{"formula": "lithium bismuthide (Li₃Bi)", "case": "(0001)-oriented film, ~8 Å thick", "xc": "HSE03", "E_vac − E_CBM [eV]": 2.02}
{"formula": "cubic BaSnO3", "sg": "Pm-3m", "expt.": "longitudinal speed of sound = 6373 m/s (ceramic, 95% dense, ultrasonic pulse-echo), transverse speed of sound = 3.814 km/s (polycrystal, 95% dense, ultrasonic pulse-echo), Debye temperature = 522 K (cubic, ceramic, from elastic constants)", "xc": "rigid-ion Morse (force field)", "speed of sound (longitudinal, polycrystalline) [km s⁻¹]": 6.207, "transverse sound velocity vt of the polycrystalline aggregate [km s⁻¹]": 3.581, "ΘD (elastic) [K]": 490.7}
{"formula": "PtAs(112̄0) surface", "sg": "P6₃/mmc", "case": "3.9 Å slab", "xc": "DFT-PBEsol", "E_surf [J/m²]": 0.38}
{"formula": "Ta₂HfAlC₂", "sg": "P6̄m2", "case": "Ga atom occupying an Al lattice site (GaAl) (next to 6 Al and 6 Ta), 1 out of 6", "xc": "DFT-PBE", "substitution energy [eV]": 0.01}
{"formula": "K2NaAlAsP", "sg": "Ima2", "xc": "DFT-PBEsol", "hole effective mass (harmonic mean over directions) [m_0]": 2.284}
{"formula": "selenium (Se)", "sg": "P3₁21", "case": "substitutional Si dopant (SiSe), 1 out of 27", "expt.": "undoped Se (hexagonal, P3121): band gap = 1.74 eV (300 K, direct)", "xc": "r²SCAN+rVV10", "calculated largest gap near EF [eV]": 0.237, "calculated energy separation between the highest filled and lowest empty states [eV]": 0.000}
{"formula": "PbSnTe3", "sg": "R3m", "case": "(11-20) surface, 4.3 Å film", "xc": "DFT-PBE", "mean nearest-neighbour distance [Å]": 2.918, "slab thickness between the outermost nuclei [Å]": 2.843, "min. internuclear distance [Å]": 2.902}
{"formula": "Cs2CuF6", "sg": "Fm-3m", "case": "Rb substituting for Cs, 25% Rb", "xc": "DFT (LDA)", "net spin magnetic moment per cell [μ_B]": 2, "maximum local spin moment [μ_B]": 0.491}
{"formula": "MoPt2-type VPt₂(110) surface", "case": "8.9 Å slab", "xc": "PW91+SOC", "remark": "doubtful: it includes the strain energy of another functional's geometry", "E_surf [J/m²]": 1.92}
{"formula": "TiPt₃Si₃Ge", "sg": "Pm", "xc": "DFT-r2SCAN", "density of states within about 0.4 eV of the Fermi energy [states/eV per atom]": 0.442}
{"formula": "ordered Ga₀.₂₅Al₀.₇₅As₀.₇₅Sb₀.₂₅", "sg": "R3m", "case": "neutral As on the Ga site (AsGa), 32-atom cell, μi = μi(pure element)", "xc": "DFT-PBEsol", "energy of formation [eV]": 1.56}
{"formula": "Co₂NiAl(100) surface", "sg": "I4/mmm", "case": "7.0 Å slab", "xc": "DFT-PBEsol", "mean nearest-neighbour distance [Å]": 2.405, "slab thickness between the outermost nuclei [Å]": 5.429, "min. internuclear distance [Å]": 2.370}